Crystal; Space group; System; experiment; Functional; Remark; Result
LiBeAs; P4/nmm; -; density 3.41 g/cm³ (ZrSiS type, single crystal); DFT (r2SCAN); -; "density ρ 3.48 g/cm3; E_compound − E_competing phases -114 meV atom⁻¹"
wolframite-type ScNbO4; P2/c; In on Nb's site; -; r²SCAN, against HSE06's band edges; -; deepest defect transition level, from the nearer of the VBM and CBM 1.44 eV
RbDyMgSe3; Cmcm; -; -; hybrid DFT (HSE06); 4f levels left out; theoretical minimum vertical gap between the valence and conduction bands 3.38 eV
Na2GdCl5(011) slab; Pnma; -; -; DFT (r2SCAN); -; surface energy 0.22 J/m^2
tetragonal SrTiO3; -; -; band gap 3.25 eV (perovskite, single crystal, 8 K, time-gated photoluminescence); hybrid DFT (HSE06); -; theoretical band gap E_g 3.39 eV
Na2TeO4; Pbcn; -; Na2TeO4 (phase not stated): formation enthalpy -1309 kJ/mol; r²SCAN+rVV10; -; ΔE_f -1.63 eV atom⁻¹
Sc5Si3; P63/mcm; -; -; DFT (r2SCAN); -; incompressibility 92 GPa
ZrTi3N4; Cmmm; -; -; DFT (r2SCAN); -; ΔE_f -1.89 eV atom⁻¹
Mg2Pd5Sn(041) slab; Pbam; -; -; the study of adsorption in HSE06 (starting from r²SCAN's structures); -; CH3 adsorption energy (HSE06) 0.78 eV
Al7V24BO72; P-1; -; -; DFT (r2SCAN); -; ΔE_f -2.59 eV atom⁻¹
MgTiRh; P4/nmm; neutral vacancy on the rhodium sublattice, Rh-rich; -; DFT (r2SCAN); -; defect formation energy 2.68 eV
Fe5Co6Si; Immm; -; -; DFT (r2SCAN); -; "density ρ 8.09 g/cm3; E_compound − E_competing phases 13 meV atom⁻¹; crystal binding energy relative to isolated atoms 4.97 eV atom⁻¹; total DOS at the Fermi energy 0.29 per eV per atom"
Mn2Pd3(001) slab; I4/mmm; -; -; RPBE; on (001), next to Pd; "RPBE activation energy for CH4 dissociation from the gas phase 1.52 eV; transition-state energy E_TS for dissociative adsorption of CH4 with the RPBE functional 1.52 eV; final-state energy E_FS for CH4 dissociation (adjacent fragments, RPBE) 1.35 eV"
Rb2SiSb2; Ibam; -; -; hybrid DFT (HSE06); -; "theoretical minimum vertical gap between the valence and conduction bands 1.40 eV; theoretical E_g^SOC 1.18 eV"
NaSbClF3; Pbca; -; -; DFT (r2SCAN); -; volume per atom 18.0 Å^3/atom
NdFe2Si2; I4/mmm; -; -; DFT (r2SCAN); 4f moments left out; "maximum local magnetic moment 2.66 Bohr magnetons; magnetization 0.72 T; magnitude of the spin polarization at the Fermi level 13 %; energetic preference for ferromagnetism over the lowest-lying alternative ordering 28 meV per magnetic atom"
Sc4Fe4Ge7; I4/mmm; -; -; DFT (r2SCAN); -; "density ρ 6.42 g/cm3; E_compound − E_competing phases -1 meV atom⁻¹; crystal binding energy relative to isolated atoms 4.65 eV atom⁻¹; total DOS at the Fermi energy 0.59 per eV per atom"
Sc3Ir4Zn; P4/mmm; -; -; DFT-LDA; -; volume per atom 15.1 Å^3/atom
CdSbBr; P21/m; -; -; rev-vdW-DF2; -; magnetization M 0.00 μ_B/atom
TiV2Mo(114) slab; Immm; -; -; r²SCAN+rVV10; -; workfunction 4.09 eV
NaCdGeAs2(010) slab; P-1; -; -; DFT (r2SCAN); -; surface energy 0.30 J/m^2
BiRu2O6; P-31m; -; -; hybrid DFT (HSE06); -; theoretical band gap E_g 0.74 eV
tetragonal InTe; I4/mcm; -; -; r²SCAN+rVV10; -; magnetization M 0.00 μ_B/atom
BiRhS; P213; -; -; DFT (r2SCAN); -; high-frequency dielectric constant ε_∞ (r2SCAN) 24.32